Simulation summary

[PW91] hexagonal nickel selenide, (10-10) slab, 12.5 Å slab: vacuum work function = 5.0 eV
[PBEsol] SnTiSr2O6 (space group P4/mmm, no. 123): volume per atom = 13 Å³/atom
[PBE+D3(BJ)] Hg2AsI (space group R3m, no. 160), atomically thin sheet, 3L (remark: doubtful): electron affinity = 3.7 eV
[PET-OMat-S (machine-learned potential)] AlAuMn2 (space group Pmmm, no. 47): VRH shear modulus G = 55.39 GPa, Young's modulus E in the Hill approximation = 140.2 GPa, VRH Poisson's ratio = 0.266, polycrystalline longitudinal sound velocity = 4.310 km/s, transverse acoustic velocity v_T in polycrystalline form = 2.436 km/s, θ_D from elastic constants = 328.2 K
[r²SCAN] Al3In3SbP2As3 (space group P31m, no. 157), (10-10) slab, 6.2 Å slab: E_surf = 0.7 J m-2
[PBEsol] AuHf2, (110) slab, thickness ≈ 9 Å, Cd substituted for the outermost Au: average DOS within approximately ±0.2 eV of the Fermi level = 1.258 states/eV per atom
[PBEsol] NbHf3N4 (space group C2/m, no. 12), Na at the Hf position (site 2 of 2), 8.33% Na substitution: a = 10.44 Å, lattice parameter b = 3.148 Å, unit-cell edge length c = 5.513 Å, mean dopant–neighbour distance over the 6 closest atoms = 2.299 Å, per-atom volume change ΔV/V_0 = 0.032 %
[HSE06@PBE] wurtzite GaP (space group P63mc), (10-10) surface, 10.1 Å film: electron affinity = 3.5 eV; vs experimental value: GaP (F-43m): electron affinity = 3.8 eV
[WC] NbTa3O10 (space group P1, no. 1): computed E_gap = 2.8 eV
[SCAN] Sn2SSeTe2 (space group P3m1, no. 156): average DOS within approximately ±0.4 eV of the Fermi level = 0.339 states/eV per atom
[PBE+D3(BJ)] Sn4S2TeSe5 (space group Pm, no. 6): density = 5.748 g cm⁻³, mean nearest-neighbor separation = 2.703 Å, a = 6.639 Å, lattice parameter b = 3.817 Å, unit-cell edge length c = 12.10 Å, lattice angle β of the conventional cell = 90.89 deg
[rigid-ion Morse (force field)] rock-salt ZnO (space group Fm-3m), (001) surface, 6.5 Å film: E_surf = 1.0 J m-2
[LDA] hcp nickel (space group P63/mmc, no. 194), (0001) slab, 18.1 Å slab: average DOS within approximately ±0.2 eV of the Fermi level = 1.982 states/eV per atom, spin polarisation near the Fermi level = -82.35 %, largest single-site spin moment (m_max) = 0.692 μ_B
[PBE] GeSi7 (space group Cmm2, no. 35), (010) slab, 14.2 Å thick hydrogen-passivated film: computed min. direct gap = 0.694 eV
[r²SCAN] stannite copper manganese tin sulfide, Cd at the Cu position, 1-in-8 replacement (remark: doubtful: it includes the strain energy of another functional's geometry): energy of substitution = 0.1 eV
[r2SCAN+D3(BJ)] gallium(II) sulfide (space group R-3m, no. 166), atomically thin sheet, 1 monolayer: electron affinity = 3.4 eV
[PBE+D3(BJ)] CdHgTe2 (space group P-4m2): volume per atom = 34 Å³/atom
[PBE] tungsten mononitride (space group P63mc, no. 186), (10-10) slab, 5.1 Å slab: E_surf = 1.0 J m-2
[MACE-MPA-0 (machine-learned potential)] MoSiC2 (space group P63mc): frequency of the lowest Γ-point optical mode (negative values denote imaginary frequencies) = 80.55 cm⁻¹
[r²SCAN] yttrium hexaboride (space group Pm-3m, no. 221), neutral C in an interstitial position, 28-atom supercell: average DOS within approximately ±0.4 eV of the Fermi level = 0.095 states/eV per atom
[PBE] In2Ga4N3As3 (space group P3m1), neutral As-on-In antisite (3-fold site), 36-atom cell: average nearest-neighbor outward relaxation at the defect site = 0.006 Å, largest atomic shift in the host crystal = 0.178 Å
[PBE] B2AsSb (space group R3m, no. 160), neutral vacant B site (next to 3 As and 1 Sb), 28-atom supercell: average nearest-neighbor outward relaxation at the defect site = -0.006 Å, largest atomic shift in the host crystal = 0.206 Å
[HSE06@PBE] Sn2Ge3S2Te3 (space group Cm), (010) surface, 4.1 Å film: computed E_gap = 1.4 eV
[PBEsol] Mg2Li (space group P-3m1, no. 164): a = 3.148 Å, unit-cell edge length c = 15.14 Å, density = 1.420 g cm⁻³, mean nearest-neighbor separation = 3.080 Å, minimum atomic pair distance r_min = 3.039 Å